Mg4RhAu2Ag in R-3m
functional: HSE
electronic DOS in a window of about ±0.2 eV centered on the Fermi energy: 0.282 states/eV per atom

ZrNb4CrC6 in P2/m, No. 10
functional: GGA-PBEsol
remark: not the ground state
unit-cell parameter a: 5.426 Å
unit-cell parameter b: 3.148 Å
lattice parameter c: 7.671 Å

LaB2C6 in P6/mmm, No. 191
functional: GGA-PBEsol
remark: doubtful: the cell and its end members may not have kept one structure
energy of mixing ΔE_mix (reference states: LaC8 and LaB8, both in space group P6/mmm): -281.9 meV/atom

YIrGe(010) surface in Pnma, No. 62, 4.3 Å slab
functional: HSE
E_vac − EF: 3.14 eV

YCoSi(100) surface in P4/nmm, No. 129, 9.8 Å slab
functional: GGA-PBEsol
surface energy γ: 1.69 J/m²

CsRb2Na15As6 in P31m
functional: HSE
strong-absorption onset (α = 10 μm⁻¹): 1.855 eV
589 nm reflectivity: 27.89 %
589 nm refractive index: 3.067
589 nm extinction coefficient: 0.689
193 nm refractive index: 0.796
193 nm extinction coefficient: 1.466

lithium hexafluorohafnate (Li2HfF6) in P-31m, No. 162, neutral interstitial hydrogen atom, 27-atom supercell, referenced to the pure elements
functional: HSE
remark: doubtful: the cell's symmetry or starting geometry may have kept it from a lower structure
E_f: 4.09 eV

ordered Sn0.5GeSi1.5N4 in R-3m, No. 166, neutral tin antisite on the silicon site, 28-atom supercell, referenced to the pure elements
functional: PET-OMAD-S+D3(BJ) (machine-learned potential)
E_f: 4.34 eV

Cs2AuBr7(100) surface in I4/mmm, No. 139, 15.9 Å slab
functional: sX-LDA
computed minimum direct band gap: 1.696 eV

Ni2SnO4 in Fd-3m, No. 227
functional: HSE
largest local magnetic moment (spin contribution): 1.713 μB

LiCrGe2O6 in C2/c, No. 15
functional: GGA-PBEsol
volume per atom: 11.0 Å³/atom
measured: LiCrGe2O6 (P21/c): volume = 10.79 Å³/atom (295 K, diffraction)

La3Si2N3O4 in I-4m2, neutral Cu interstitial, 60-atom cell
functional: PBEsol+D3(BJ)
computed widest DOS gap near the Fermi level EF: 1.039 eV
computed HOMO-LUMO energy gap ΔEHL: 0.000 eV